Simulation summary

Cs4Cd4P2BiSb in P4mm, 1 + 1 superlattice by r²SCAN (remark: doubtful: the gap is so narrow that the bands may be crossed or inverted) => calculated band gap 0.04 eV
GeSb2Se4, 2D sheet, 2L, θ = 0°, Se aligned over a deeper Se atom by MS2 (remark: doubtful: the k-mesh, or the interpolation on it, may be too coarse) => work function 5.60 eV
Co2TeSeS2 in Pm, 1 + 1 superlattice by PBEsol+DMFT => largest instantaneous moment of a d shell 1.416 μB
rhombohedral CoIr2NiSc4 in R-3m, 1:1 superlattice by MACE-MPA-0 (machine-learned potential) => volume 16.4 Å³ per atom
beta-MnNi by MEAM (force field) => volume 11.7 Å³ per atom [lab value: volume = 13.23 Å³/atom (diffraction)]
rhombohedral CsGdSe2 in R-3m by PBEsol+U => net magnetic moment 1.75 μB per atom
tetragonal Ba2CuGe3Zn4 in P-4m2 by PET-OMAD-S (machine-learned potential) => formation energy -0.33 eV per atom
monoclinic AuCs2CuSeTe in C2/m, 2:2 superlattice by r²SCAN => calculated band gap 1.71 eV